First-principles data

## VNb2TaO10 in Pm, #6
PET-OMAD-S (machine-learned potential) results
volume per atom: 13.1 Å³ per atom

## CdSiN2 in P3m1, #156, at 10 gigapascals
HSE06+D3(BJ) results
computed direct band gap: 0.688 eV

## AlGa5N6 in P3m1, #156, ε_biax = -1.2% in the (10-10) plane
GGA-PBEsol results
computed direct band gap: 2.005 eV

## Sc2Sb2S3Te3 in Cm, #8
LDA results
volume per atom: 25.7 Å³ per atom

## Sn2GeTe3 in P-3m1, #164
GGA-PBE results
unit cell dimension a: 4.423 Å
unit cell dimension c: 10.87 Å
mass density: 6.249 g/cm3
average nearest-neighbor distance: 3.108 Å
shortest Te–neighbor distance in the first coordination shell: 3.037 Å
distance from Te to its farthest first-shell neighbor: 3.181 Å

## Sc3SbSe3Te3 in Cm
GGA-PBEsol results
E_form: -1.10 eV atom⁻¹

## M-type yttrium tantalate
MACE-MPA-0+D3(BJ) (machine-learned potential) results
ΔE relative to P-4m2: -208.7 meV atom⁻¹

## ordered Sn0.25Si0.75C in P-43m, #215
LDA results
stiffness matrix element C44: 196.7 GPa
Poisson's ratio νH in the Hill approximation: 0.201
empirically estimated Vickers hardness: 23.11 GPa
longitudinal wave speed cL in a polycrystal: 9.433 km/s
isotropic aggregate VS: 5.769 km/s
elastic-constant Debye temperature TD: 844.4 K

## CrWO6 in Pm, #6
GGA-PBE results
electron effective mass m*: 1.78 mₑ

## K4SbTaO6 in P3, #143, -4.5% strain applied along the [0001] axis
HSE06@PBE results
computed band gap Eg: 4.42 eV

## NiCo3Si8 in Cmmm, #65, ε_biax = -4.5% in the (001) plane
GGA-PBEsol results
remark: doubtful
energy difference ΔE with respect to the unstrained lattice: 60.57 meV atom⁻¹

## Al3BN4 in P3m1, #156
GW (G0W0@PBE) results
computed band gap Eg: 6.01 eV

## Cu2SrAs2 in I4/mmm, #139
r²SCAN results
D(E) averaged from about 0.2 eV below to about 0.2 eV above EF: 0.344 states/eV per atom

## cotunnite (lead(II) chloride)
PET-OMat-S (machine-learned potential) results
volume per atom: 28.2 Å³ per atom
measured: volume 25.91 Å³/atom (diffraction)

## scandium niobate (ScNbO4) in P-4m2, #115, at 4 gigapascals
MACE-MPA-0 (machine-learned potential) results
frequency of the lowest Γ-point optical mode (negative values denote imaginary frequencies): -114.9 1/cm

## cupric oxide (CuO) in P42/mmc, #131, +1.2% strain applied along the [001] axis
GGA-PBE results
remark: without LO-TO splitting
highest phonon wavenumber at q = 0 (without LO–TO splitting): 506 1/cm
measured: unstrained CuO (monoclinic tenorite, C2/c): highest zone-centre phonon 633.5 cm⁻¹ (powder, in situ Raman)

## TeO2Se in P4/mmm
PBEsol+U results
D(E) averaged from about 0.2 eV below to about 0.2 eV above EF: 0.769 states/eV per atom
⟨vF⟩: 3.619 10⁵ m/s

## ordered NiGe0.5Si0.5 in P21/m, #11, constrained to the Pt2GeSi lattice
GGA-PBEsol results
average nearest-neighbor distance: 2.401 Å
⟨dNN⟩ (Ni site, 10-fold coordination): 2.707 Å

## delta′-dititanium nitride, ε_biax = -0.5% in the (100) plane
PET-OMat-S (machine-learned potential) results
volume per atom: 12.7 Å³ per atom
measured: unstrained Ti2N (I41/amd): volume 12.58 Å³/atom (diffraction)

## AlBNAs in R3m
PET-OMat-S (machine-learned potential) results
frequency of the lowest Γ-point optical mode (negative values denote imaginary frequencies): 153.5 1/cm

## MoZr4W3Si8 in Pm, #6
r²SCAN results
E_form: -0.42 eV atom⁻¹

## lithium bismuthate (LiBiO3) in R-3c, #167, ε_biax = -2% in the (0001) plane
SevenNet-l3i5 (machine-learned potential) results
volume per atom: 12.3 Å³ per atom

## AlSc2YN4 in Cm, #8, ε_biax = +0.75% in the (100) plane
GGA-PBEsol results
volume per atom: 11.5 Å³ per atom

## ThReB4 in Cmmm, +2% biaxial strain in the (001) plane
r²SCAN results
D(E) averaged from about 0.4 eV below to about 0.4 eV above EF: 0.253 states/eV per atom
energy difference ΔE with respect to the unstrained lattice: 14.06 meV atom⁻¹
average in-plane stress (tensile positive): 9.708 GPa